Calculated properties

According to LAK, TiGeSe4O12 (P-1) has a calculated band gap Eg of 3.44 eV.

According to HSEsol, ordered ZrS0.2Se1.8 (P3m1, trigonal) ((0001) biaxial strain, ε∥ = -3%, ε⊥ = 0) has a calculated band gap Eg of 0.42 eV.

According to M08-SO, Cu3AgZn2Si2Te8 (C2) has a calculated band gap Eg of 2.99 eV.

At the DFT-HSE06 level, RbScHf2O6 (rubidium scandium hafnium oxide) (P4/mmm, tetragonal) (lattice fixed to that of RbAlHf2O6) shows a calculated band gap Eg of 2.93 eV.

According to r2SCAN+rVV10, NbHfS2Te2 (P3m1, trigonal) has a calculated band gap Eg of 0.00 eV.

According to DFT-HSE06, Sr2Ti2SnO8 (C2/m) (on the lattice of Ca2Ti2SnO8) has a calculated band gap Eg of 4.65 eV.

At the DFT-HSE06 level, TiAg3 intermetallic (Fm-3m, cubic) shows a calculated band gap Eg of 0.00 eV.

According to r2SCANh, C7H5NO5 (P-1, triclinic) has a calculated band gap Eg of 3.47 eV.

At the DFT (LDA) level, La2AgAuO4 (lanthanum silver gold oxide) (P-1, triclinic) (+2% uniaxial strain parallel to [010]) shows a calculated band gap Eg of 1.75 eV.

When Mo0.25W0.75S2 (alloy, P63/mmc) is measured, the optical gap is 1.9 eV (1 layer, reflectance contrast at room temperature). According to DFT (LDA), ordered Mo0.25W0.75S2 (Imm2, orthorhombic) (-0.5% uniaxial strain parallel to [100]) has a calculated band gap Eg of 0.91 eV.

According to HSE03, AuBa2O2I (R-3m, rhombohedral) has a calculated band gap Eg of 3.22 eV.

According to DFT-HSE06, ZnCaSiGeN4 (I-4, tetragonal) ((001) biaxial strain, ε∥ = +2%, ε⊥ = 0) has a calculated band gap Eg of 3.28 eV.

According to LAK, Mg3TiRh4 intermetallic (P4/mmm, tetragonal) (+2.4% uniaxial strain parallel to [001]) has a calculated band gap Eg of 0.00 eV.

According to DD-r2SCANH, MgTeMoO6 (P2_12_12, orthorhombic) ((001) biaxial strain, ε∥ = +3%, ε⊥ = 0) has a calculated band gap Eg of 5.04 eV.

At the HISS level, Cu2SnSeS2 (C2/m, monoclinic) shows a calculated band gap Eg of 0.00 eV.

According to DFT-PBEsol, CdSn5Te6 (cadmium tin telluride) (C2/m, monoclinic) has a calculated band gap Eg of 0.00 eV.

According to evGW0@PBEsol, ZnHF (Pmn2_1, orthorhombic) (lattice fixed to that of MgHF) has a calculated band gap Eg of 3.84 eV.

At the DFT-PBEsol level, Co3Ge (cobalt germanide) (Pm-3m, cubic) shows a calculated band gap Eg of 0.00 eV.

At the DFT-PBEsol level, Ca2Pd3AgGa4 intermetallic (P-4m2, tetragonal) (biaxial ε∥ = +0.5%, (001) plane) shows a calculated band gap Eg of 0.00 eV.

At the PBEsol+DMFT level, Mn3N (P6322) (-0.8% biaxial strain in the (10-10) plane) shows a calculated band gap Eg of 0.00 eV.

According to DD-r2SCANH, MgS (magnesium sulfide) (P3m1, trigonal) has a calculated band gap Eg of 5.69 eV.

At the r2SCANh level, SeO3 (Cmcm) shows a calculated band gap Eg of 3.86 eV.

At the HSE06+D3 level, C5FeO5 (C2/c, monoclinic) (external pressure of 4 GPa) shows a calculated band gap Eg of 4.71 eV.

According to optB88-vdW, beta-CrPO4 (spin polarisation off) has a calculated band gap Eg of 0.00 eV.